Crystal & Space group & Method & Result & lab value \\
\hline
AlSbO$_4$ & I$\bar{4}$, tetragonal & r²SCAN & B$_0$ 17 GPa & - \\
NbRhSb & F-43m & the relaxation of a second structure type (r2SCAN) & change in DFT band gap on transformation to the ZrBeSi-type structure 0.00 eV; change in volume ΔV/V$_0$ upon adopting the ZrBeSi prototype structure -12.4 % & - \\
olivine-type LiScSiO$_4$ & - & r²SCAN & ΔH$_f$ -3.2 eV per atom & - \\
rock salt YN & Fm$\bar{3}$m, cubic & HSE & calculated min. direct gap 1.56 eV & smallest direct gap = 1.45 eV (powder, optical absorption edge) \\
Hg$_2$Mo$_2$O$_7$ & P$\bar{1}$, triclinic & derived from DFT (r2SCAN) & energy gap E$_g$ of the r²SCAN calculation used as input to G₀W₀ 2.42 eV & - \\
Ca$_3$SiBr$_2$ & C2/m, monoclinic & r2SCAN+rVV10 & ΔH$_f$ -1.4 eV per atom & - \\
LaZrTa$_3$O$_{11}$ & C2, monoclinic & GW (G₀W₀@HSE06) & calculated electronic band gap 5.7 eV & - \\
Na$_{13}$Pb$_2$ & P$\bar{1}$, triclinic & r²SCAN & volumetric mass density 2.41 g/cm³; energy relative to competing phases 36 meV/atom; atomisation energy per atom 1.41 eV per atom; density of states at the Fermi level 0.33 per eV per atom & - \\